Mn2CoGe [F-43m], at 12 GPa | DFT-r2SCAN (remark: doubtful) | lattice constant a: 5.648 Å | density: 8.902 g/cm³ | mean distance to the nearest neighbour: 2.446 Å | shortest distance from Co to its first shell of neighbours: 2.446 Å | longest distance from Co to its first shell of neighbours: 2.446 Å [experiment: Mn2CoGe (F-43m) at ambient pressure: a = 5.8 Å (polycrystal, powder XRD)]
C14H8S2 [No. 14], pressurized to 2 GPa | HSE06+D3 | lattice constant a: 16.65 Å | lattice constant b: 7.183 Å | lattice constant c: 7.931 Å | density: 1.687 g/cm³ | mean distance to the nearest neighbour: 1.213 Å | shortest distance from S to its first shell of neighbours: 1.708 Å
HfS2Br2 [No. 12], under biaxial strain of +4.5% in the (001) plane | HSE06+D3 | lattice constant a: 6.995 Å | lattice constant b: 12.49 Å | lattice constant c: 7.033 Å | density: 4.675 g/cm³ | mean distance to the nearest neighbour: 2.431 Å | shortest distance from S to its first shell of neighbours: 2.049 Å
BaLa2MgS5 [I4/mcm], +1% uniaxial strain along [110] | DFT-r2SCAN | lattice constant a: 8.052 Å | lattice constant c: 13.93 Å | density: 4.412 g/cm³ | mean distance to the nearest neighbour: 2.656 Å | shortest distance from Ba to its first shell of neighbours: 3.446 Å | longest distance from Ba to its first shell of neighbours: 3.482 Å
C12H8AgN5O3 [No. 5], pressurized to 3 GPa | r²SCAN+D3(BJ) | lattice constant a: 26.48 Å | lattice constant b: 6.146 Å | lattice constant c: 3.353 Å | density: 2.319 g/cm³ | mean distance to the nearest neighbour: 1.191 Å | shortest distance from H to its first shell of neighbours: 1.077 Å
Mn2Fe2Pt4Ni5 [No. 8] | DFT-r2SCAN | lattice constant a: 13.42 Å | lattice constant b: 3.732 Å | lattice constant c: 9.482 Å | density: 12.80 g/cm³ | mean distance to the nearest neighbour: 2.496 Å | β of the conventional cell: 134.9 °
HfTeSe4 [No. 12] | r²SCAN+D3(BJ) | lattice constant a: 13.98 Å | lattice constant b: 3.827 Å | lattice constant c: 6.784 Å | density: 6.474 g/cm³ | mean distance to the nearest neighbour: 2.696 Å | β of the conventional cell: 118.5 °
nitrogen [No. 2], uniaxial strain ε = -0.75% along [010] | rev-vdW-DF2 | lattice constant a: 3.959 Å | lattice constant b: 3.917 Å | lattice constant c: 5.252 Å | density: 1.142 g/cm³ | mean distance to the nearest neighbour: 1.111 Å | shortest distance from N to its first shell of neighbours: 1.111 Å [experiment: unstrained N2 (solid): density 1.027 g/cm³ (solid)]
InScPt2Ga2 [No. 164], pressurized to 7.5 GPa | DFT-r2SCAN | lattice constant a: 4.344 Å | lattice constant c: 6.027 Å | density: 11.62 g/cm³ | mean distance to the nearest neighbour: 2.638 Å | shortest distance from Pt to its first shell of neighbours: 2.513 Å | longest distance from Pt to its first shell of neighbours: 3.202 Å
Heusler-type trimanganese silicide | DFT-PBEsol (remark: doubtful) | lattice constant a: 5.566 Å | density: 7.432 g/cm³ | mean distance to the nearest neighbour: 2.410 Å | shortest distance from Mn to its first shell of neighbours: 2.410 Å | longest distance from Mn to its first shell of neighbours: 2.410 Å [experiment: a = 5.722 Å (BiF3 type, superstructure cell), density 6.71 g/cm³ (low temperature form, pycnometry)]
Bi3InS6 [No. 160] | r²SCAN+D3(BJ) | lattice constant a: 3.957 Å | lattice constant c: 55.51 Å | density: 6.182 g/cm³ | mean distance to the nearest neighbour: 2.717 Å
AgSbS [No. 62] | DFT-r2SCAN | lattice constant a: 12.46 Å | lattice constant b: 4.233 Å | lattice constant c: 6.167 Å | density: 5.347 g/cm³ | mean distance to the nearest neighbour: 2.473 Å
Co2Cu5Al [R-3m], +0.75% uniaxial strain along [0001] | DFT-PBEsol | lattice constant a: 2.534 Å | lattice constant c: 49.85 Å | density: 8.313 g/cm³ | mean distance to the nearest neighbour: 2.521 Å | shortest distance from Cu to its first shell of neighbours: 2.510 Å | longest distance from Cu to its first shell of neighbours: 2.590 Å
Zn4Si3GeO12 [No. 2], pressurized to 2.5 GPa | DFT-HSE06 | lattice constant a: 4.843 Å | lattice constant b: 4.943 Å | lattice constant c: 7.045 Å | density: 6.011 g/cm³ | mean distance to the nearest neighbour: 1.829 Å | shortest distance from O to its first shell of neighbours: 1.756 Å
tetragonal perovskite potassium niobate, under biaxial strain of +1% in the (110) plane | DFT-HSE06 | lattice constant a: 3.964 Å | lattice constant c: 4.175 Å | density: 4.558 g/cm³ | mean distance to the nearest neighbour: 2.079 Å | shortest distance from Nb to its first shell of neighbours: 1.813 Å | longest distance from Nb to its first shell of neighbours: 2.361 Å [experiment: unstrained KNbO3 (rhombic, Amm2): density 4.64 g/cm³; unstrained KNbO3 (tetragonal perovskite, P4mm): a = 3.997 Å]
C9H5N [P-1], +3% biaxial strain in the (010) plane | r²SCAN+D3(BJ) | lattice constant a: 3.873 Å | lattice constant b: 8.745 Å | lattice constant c: 10.46 Å | density: 1.241 g/cm³ | mean distance to the nearest neighbour: 1.147 Å | shortest distance from H to its first shell of neighbours: 1.077 Å
CH3BrClF [No. 62] | r²SCAN+D3(BJ) | lattice constant a: 9.234 Å | lattice constant b: 6.376 Å | lattice constant c: 6.764 Å | density: 2.492 g/cm³ | mean distance to the nearest neighbour: 1.416 Å
PuPd2Si2 [No. 139], under biaxial strain of +2.4% in the (110) plane | DFT-PBEsol | lattice constant a: 4.016 Å | lattice constant c: 10.49 Å | density: 10.08 g/cm³ | mean distance to the nearest neighbour: 2.540 Å | shortest distance from Si to its first shell of neighbours: 2.376 Å | longest distance from Si to its first shell of neighbours: 2.468 Å
LaPdIn2Si [No. 107] | DFT-r2SCAN | lattice constant a: 4.438 Å | lattice constant c: 11.43 Å | density: 7.420 g/cm³ | mean distance to the nearest neighbour: 2.656 Å | shortest distance from Si to its first shell of neighbours: 2.320 Å | longest distance from Si to its first shell of neighbours: 2.320 Å
LiCr11O17 [R3m] | PBE+U | lattice constant a: 5.944 Å | lattice constant c: 36.76 Å
BaTiS4 [C2/c], +2% biaxial strain in the (100) plane | DFT-r2SCAN | lattice constant a: 6.935 Å | lattice constant b: 17.15 Å | lattice constant c: 5.813 Å | density: 3.027 g/cm³ | mean distance to the nearest neighbour: 2.332 Å | shortest distance from S to its first shell of neighbours: 2.071 Å
Pb3Hg2S4Te [No. 160], pressurized to 2 GPa | DFT-r2SCAN | lattice constant a: 4.146 Å | lattice constant c: 50.32 Å | density: 8.504 g/cm³ | mean distance to the nearest neighbour: 2.889 Å | shortest distance from Hg to its first shell of neighbours: 2.799 Å | longest distance from Hg to its first shell of neighbours: 2.986 Å
RuPd3Ge4 [No. 6] | DFT-r2SCAN | lattice constant a: 5.803 Å | lattice constant b: 3.346 Å | lattice constant c: 6.467 Å | density: 9.399 g/cm³ | mean distance to the nearest neighbour: 2.480 Å | β of the conventional cell: 90.05 °
Ti2TaNbO8 [No. 30], pressurized to 12 GPa | DFT-r2SCAN | lattice constant a: 4.863 Å | lattice constant b: 4.478 Å | lattice constant c: 11.59 Å | density: 6.548 g/cm³ | mean distance to the nearest neighbour: 1.953 Å | mean distance from the Ti site to its 6 nearest neighbours: 1.982 Å